Computed values

With DFT-PBEsol, we obtain for AgAuO2 (space group P-3m1) a lattice constant a of 3.312 Å, a lattice constant c of 5.633 Å, a density of 10.46 g/cm³ and a mean distance to the nearest neighbour of 2.291 Å.
With GW (G0W0 from LDA), we obtain for KNbS3 (space group R3m) a computed smallest direct gap of 2.563 eV.
Calculations on Zn2La (space group P6/mmm) (at p = 3 GPa) with CHGNet 0.3.0 (machine-learned potential) (remark: doubtful: it relaxed to a cell whose proportions differ from the given one's by over 8%) yield a volume of 22 Å³ per atom. Experimentally, Zn2La (Imma) at ambient pressure has a volume of 23.00 Å³/atom (diffraction).
Calculations on Ti3PdLa2O10 (space group I-4m2) with SevenNet-0 (machine-learned potential) yield an elastic constant C44 of 34.47 GPa, a Poisson's ratio (Hill average) of 0.301, a longitudinal speed of sound in a polycrystal of 5.577 km/s, a transverse speed of sound in a polycrystal of 2.974 km/s and an elastic Debye temperature of 424.7 K.
With LAK, we obtain for BiFeSr2O6 (space group P4/mmm) (same cell size and shape as Sr2FeNbO6) a magnetic moment of 0.5 μB per atom.
Calculations on TaLa3O7 (space group Cmmm) (+1% (001) biaxial strain) with DFT-PBE yield a volume of 16 Å³ per atom.
With SCAN, we obtain for zinc-blende SiSn (remark: doubtful: it includes the strain energy of another functional's geometry) a formation energy of 0.2 eV per atom.
Calculations on HfV4N5 (space group I4/m) with DFT-PBEsol yield a formation energy of -1.4 eV per atom.
With DFT-PBEsol, we obtain for CuAu3 (space group Pm-3m) a mean Fermi velocity of 8.958 10⁵ m/s.
With DFT-PBEsol, we obtain for InGaPSb (space group Pmm2) a volume of 27 Å³ per atom.
With SevenNet-l3i5 (machine-learned potential), we obtain for ZrNb2O6 (space group Immm) (-0.75% (001) biaxial strain) a volume of 11 Å³ per atom.
With PBE+D3, we obtain for A7 Sb (+1% (0001) biaxial strain) (remark: doubtful) a density of states within about 0.2 eV of the Fermi level of 0.064 states/eV per atom.
With DFT-PBEsol, we obtain for Ga6N5P (space group Cm) (+3% uniaxial deformation along [010]) an energy relative to the unstrained cell of 7.974 meV/atom and a uniaxial stress, positive in tension of 6.737 GPa.
Calculations on YSb2 (space group P6/mmm) with DFT-PBEsol yield a computed band gap of 0.0 eV.
With DFT-PBEsol, we obtain for HfTiGe2Si2 (space group C2) a density of 7.581 g/cm³, a mean distance to the nearest neighbour of 2.617 Å, a lattice constant a of 4.991 Å, a lattice constant b of 8.535 Å, a lattice constant c of 5.057 Å and a β of the conventional cell of 119.6 °.
Calculations on AlIn3B2N6 (space group Cm) (at p = 5 GPa) with DFT-r2SCAN yield a longest distance from N to its first shell of neighbours of 1.852 Å and a change in volume of -2.813 %.